Ba2CaWO6 [C2/m, #12]
functional: optB88-vdW
theoretical direct gap Eg,dir: 2.803 eV
expt.: Ba2CaWO6 (I4/m): optical gap 3.6 eV (at room temperature, from the onset of optical absorption)